DFT results

- SmPt2Zn2 [P4/mmm], +0.8% biaxial strain in the (110) plane: DFT-r2SCAN volume 19.2 A^3/atom
- PbCdSn4S6 [P2/m], at 6 GPa: MACE-MPA-0 (machine-learned potential) volume 22.6 A^3/atom
- tetragonal Li2MnCl4 [I-4], parallel (FM) spin order: DFT-PBEsol volume 23.1 A^3/atom
- tetragonal TiIr2Al5 [I4/mmm]: DFT-PBEsol volume 14.8 A^3/atom
- Zn4SiGeO8 [C2/m]: rigid-ion Morse (force field) volume 10.0 A^3/atom
- Rb2Sc2Bi2Te [I4/mmm]: DFT-PBEsol volume 37.2 A^3/atom
- monoclinic RaN2 [C2/c], -0.75% (010) biaxial strain: PET-MAD-S 1.6 (machine-learned potential) volume 20.4 A^3/atom
- monoclinic PbZrSi2O7 [C2]: DFT-HSE06 volume 13.1 A^3/atom
- orthorhombic SrPtIn [Pnma]: r²SCAN+rVV10 volume 24.1 A^3/atom
- tetragonal Re3FePdNi3 [P4mm]: SevenNet-l3i5 (machine-learned potential) volume 13.2 A^3/atom
- CaPb3Ge2O8 [C2], -0.5% uniaxial strain along [010]: r²SCAN+SOC volume 15.2 A^3/atom
- TeAsI [P21/m], +1.2% biaxial strain in the (100) plane: PET-OMat-S+D3(BJ) (machine-learned potential) volume 32.5 A^3/atom
- rhombohedral MgHg2ZnTe4 [R3m]: WC volume 32.2 A^3/atom
- rhombohedral AgGaS2 [R3m]: DFT-r2SCAN volume 19.0 A^3/atom [lab value: AgGaS2 (I-42d): volume 21.30 Å³/atom (diffraction)]
- tetragonal GaAl4N2As3 [I-4m2], at a pressure of 3 GPa: DFT-PBEsol volume 16.3 A^3/atom
- orthorhombic Al3B4P5As2 [Imm2], +0.75% (010) biaxial strain: DFT-r2SCAN volume 15.9 A^3/atom
- cubic CaCo7O12 [Im-3]: PET-OMat-S (machine-learned potential) (remark: not the ground state) volume 9.2 A^3/atom
- monoclinic TiSnSSe3 [Cm], +2% (100) biaxial strain: rev-vdW-DF2 volume 23.9 A^3/atom
- tetragonal NbAu [P4/mmm], -1% (001) biaxial strain: DFT-PBEsol volume 16.8 A^3/atom
- orthorhombic Ta4Au [Fmmm], -0.8% (001) biaxial strain: MACE-MPA-0 (machine-learned potential) volume 18.0 A^3/atom
- hexagonal Ti3C2As [P63/mmc]: DFT-r2SCAN volume 12.2 A^3/atom
- GeSi4C [Imm2]: GFN1-xTB (tight binding) volume 18.6 A^3/atom
- Ba2ZrS2Te2 [I4/mmm], -3% uniaxial strain along [001]: mBEEF volume 31.7 A^3/atom
- hexagonal Ti2Sn [P63/mmc], -1.5% uniaxial deformation along [11-20]: r²SCAN+rVV10 volume 17.9 A^3/atom [lab value: unstrained Ti2Sn (P63/mmc): volume 17.81 Å³/atom (diffraction)]
- MoMn2Al5 [I4/mmm], -1.5% uniaxial strain along [100]: HSEsol (remark: doubtful) volume 14.3 A^3/atom
- monoclinic TlZn2I5 [C2]: DFT-PBEsol volume 38.3 A^3/atom
- hexagonal MnMoP2 [P63/mmc]: PET-OMat-S (machine-learned potential) volume 13.5 A^3/atom
- monoclinic CuGeF4 [C2/c]: DFT-r2SCAN volume 13.5 A^3/atom
- TlPbI3 [Cmcm]: PET-MAD-S 1.6 (machine-learned potential) volume 42.2 A^3/atom [lab value: volume 40.81 Å³/atom (diffraction)]
- La2BiAlO6 [I4/m]: DFT-PBEsol volume 13.4 A^3/atom
- orthorhombic Ta2Al3 [Cmcm], at a pressure of 15 GPa: EAM (force field) (remark: doubtful: it relaxed to a cell whose proportions differ from the given one's by over 8%) volume 16.0 A^3/atom
- cubic AlSb [F-43m]: DFT-r2SCAN volume 29.6 A^3/atom [lab value: volume 28.86 Å³/atom (diffraction)]